With PBE, we obtain for Bi2AlIn (P3m1) (remark: without LO-TO splitting) a maximum zone-center phonon frequency (no LO-TO splitting) of 261 cm⁻¹.
With revPBE, we obtain for CoFe3B4 (Imm2) (remark: doubtful: it includes the strain energy of another functional's geometry) an E_f of -0.35 eV per atom.
With rev-vdW-DF2, we obtain for TiMo2WTe8 (Pmm2) (-1.5% biaxial strain in the (010) plane) a lattice parameter along the a axis of 3.514 Å, a lattice parameter b of 14.02 Å, a lattice constant c of 6.128 Å, a calculated density of 7.948 g/cc, a mean distance to the closest neighbouring atom of 2.731 Å and a minimum first-shell distance around W of 2.729 Å.
Calculations on a sheet of Zr3SnS8 with PBE yield a mean distance to the closest neighbouring atom of 2.582 Å, an out-of-plane distance between the outermost atoms of 2.929 Å, a lattice parameter along the a axis of 7.401 Å and a mean Sn-site bond distance (CN = 6) of 2.599 Å.
Calculations on Co2Hf (Fd-3m) with PBE (remark: doubtful) yield a net spin moment of 0.00 μB per atom.
Measurements on unstrained Ti3O (P-31c) find a volume of 13.72 Å³/atom (diffraction). Calculations on Ti3O (P312) (biaxial ε_∥ = +1%, (0001) plane) with CHGNet 0.3.0 (machine-learned potential) yield an atomic volume of 13.8 Å³ per atom.
With PBEsol, we obtain for Zr2GeSiO8 (P-4m2) (+1.5% biaxial strain in the (100) plane) a lattice constant c of 8.516 Å, a calculated density of 2.302 g/cc, a mean distance to the closest neighbouring atom of 1.733 Å, a minimum first-shell distance around Ge of 1.744 Å, a largest Ge–ligand distance in the first coordination shell of 1.746 Å and a strain component in the direction normal to (100) of -1.984 %.
With PBE, we obtain for CoTb2S4 (Fd-3m) an E_f of -1.71 eV per atom.
Experimentally, unstrained ZrO2 (P42/nmc) has a volume of 11.16 Å³/atom (diffraction). With rigid-ion Morse (force field), we obtain for tetragonal ZrO2 (biaxial ε_∥ = +3%, (110) plane) (remark: doubtful) an atomic volume of 11.6 Å³ per atom.
With r2SCAN, we obtain for CuSnPF (P4/mmm) a C33 of 313.2 GPa, a C44 of 22.93 GPa, a ν_H of 0.282, a v_L (polycrystal) of 4.809 km/s, an aggregate shear-wave velocity V_S of 2.649 km/s and a Θ_D (elastic) of 340.6 K.
With r2SCAN, we obtain for Y2Sc2AlInN6 (P2/m) (-4.5% biaxial strain in the (001) plane, other dimensions held) (remark: doubtful) a hole conductivity effective mass (directional harmonic mean) of 0.460 m_e.
With PBEsol, we obtain for SnGe (I-4m2) an electronic DOS in a window of about ±0.2 eV centered on the Fermi energy of 0.420 states/eV per atom and an average Fermi velocity of 12.91 10⁵ m/s.
Calculations on GaBN2 (P-62m) (at p = 2 GPa) with vdW-DF yield a calculated bandgap energy of 2.09 eV.
Calculations on Au4Pb2P3Sb (Cm) (-1% uniaxial strain along [100]) with PET-MAD-S 1.6 (machine-learned potential) yield a strain energy of 0.779 meV per atom and a longitudinal stress in uniaxial tension (+) or compression (−) of -1.085 GPa.
Calculations on La2NiO4 (Fmmm) (+3% shear strain between [110] and [001]) with PBE yield a mean distance to the closest neighbouring atom of 2.138 Å, a minimum first-shell distance around La of 2.333 Å and a largest La–ligand distance in the first coordination shell of 2.837 Å.
In experiments on Cu (Fm-3m), the volume is 11.81 Å³/atom (diffraction). Calculations on Cu with PBEsol yield an atomic volume of 11.3 Å³ per atom.